Computed values

## In₂Al₃AsSb₄ (R3m)
GGA-PBEsol results
bulk modulus: 51 GPa

## C₆H₆S₆ (P2₁/c), 3 GPa
r2SCAN+D3(BJ) results
remark: doubtful
hole mass (harmonic mean over directions): 3.660 m_e

## beta-HgS (F-43m)
r2SCAN+D3(BJ) results
remark: doubtful
formation energy: -0.23 eV per atom
measured: formation enthalpy = -54 kJ/mol (β, cubic)

## CsIF₆ (cesium hexafluoroiodate(V)) (R3̄)
HSE results
onset of strong absorption (10 per μm): 5.402 eV
reflectance at 589 nm: 4.995 %
refractive index at 589 nm: 1.576
extinction coefficient at 589 nm: 0.000
refractive index at 193 nm: 0.449

## cubic indium germanate, +2.4% uniaxial deformation along [110], cell otherwise fixed
HSE results
mean distance to the nearest neighbour: 1.951 Å
shortest distance from Ge to its first shell of neighbours: 1.876 Å
longest distance from Ge to its first shell of neighbours: 1.929 Å

## In4AlN3As2 (Cm), -2% uniaxial strain along [010]
r²SCAN results
density of states within about 0.2 eV of the Fermi level: 0.080 states/eV per atom
energy relative to the unstrained cell: 2.627 meV/atom
uniaxial stress, positive in tension: -2.229 GPa

## Ba₃SiN₃ (R3̄)
HSE results
volume: 22.2 Å³ per atom

## InAlTeSe2 (Cm)
HSE12s results
mean electron effective mass: 0.16 electron masses

## MgS (magnesium sulphide) (P3m1)
HSE results
mean electron effective mass: 0.27 electron masses

## cubic LAO (Pm3̄m), -2% equibiaxial strain in (001)
HSE06@PBE results
calculated band gap: 4.74 eV
measured: unstrained LaAlO3 (perovskite): band gap = 5.6 eV (d-state bandgap)

## NbSnS4 (P2/m)
HSE06+D3(BJ) results
calculated band gap: 0.00 eV

## Mn₂InTaO₆ (R3)
HSE results
volume: 11.8 Å³ per atom

## HfNb₃Co₈Al₄ (Pm3̄m)
r²SCAN results
volume: 13.2 Å³ per atom

## TaMo8 (I4/mmm), at 4.5 GPa
MACE-MPA-0 (machine-learned potential) results
volume: 15.7 Å³ per atom

## MgZn₅S₆ (C222)
PET-MAD-S 1.6 (machine-learned potential) results
shear modulus (Hill average): 31.11 GPa
Young's modulus (Hill average): 81.59 GPa
Poisson's ratio (Hill average): 0.311
longitudinal speed of sound in a polycrystal: 5.505 km/s
transverse speed of sound in a polycrystal: 2.881 km/s
elastic Debye temperature: 353.0 K

## H₄Hg₂N₂BrCl (Pmm2), +2.4% equibiaxial strain in (001)
GGA-PBEsol results
remark: doubtful
hole mass (harmonic mean over directions): 1.020 m_e

## Cs₂CaZn₂S₄ (C2/m)
GGA-PBEsol results
hole mass (harmonic mean over directions): 0.759 m_e
shear modulus (Hill average): 19.87 GPa
Young's modulus (Hill average): 49.50 GPa
Poisson's ratio (Hill average): 0.245
longitudinal speed of sound in a polycrystal: 3.804 km/s

## spinel germanium(IV) nitride, -2.4% equibiaxial strain in (110)
mBJ results
onset of strong absorption (10 per μm): 5.518 eV
reflectance at 589 nm: 15.40 %
refractive index at 589 nm: 2.292
extinction coefficient at 589 nm: 0.000
refractive index at 193 nm: 2.945
extinction coefficient at 193 nm: 0.453
measured: unstrained Ge3N4 (Fd-3m): refractive index = 2.4 (Brillouin scattering combined with laser ultrasonics)

## beta-lead monoxide (Pbcm), 4 GPa
rev-vdW-DF2 results
volume: 17.5 Å³ per atom
measured: PbO (Pbcm) at ambient pressure: volume = 19.22 Å³/atom (diffraction)

## AgAlO₂ (silver aluminum oxide) (P6₃/mmc), -1.2% equibiaxial strain in (112̄0)
HSE results
strain normal to the (11-20) plane: 0.647 %

## Fe₂Si (diiron silicide) (P6̄2m)
MACE-MPA-0 (machine-learned potential) results
volume: 11.3 Å³ per atom

## SnH₂Br₂ (C2/c)
r2SCAN+D3(BJ) results
mean electron effective mass: 0.49 electron masses

## CdSnO₂ (Pmm2), 8 GPa
rVV10 results
mean electron effective mass: 0.29 electron masses

## Ru2Pt2PdMn2Ni (C2/m)
LDA results
density of states within about 0.2 eV of the Fermi level: 1.256 states/eV per atom
spin polarisation near the Fermi level: 32.57 %
largest spin moment on one atom: 2.887 μB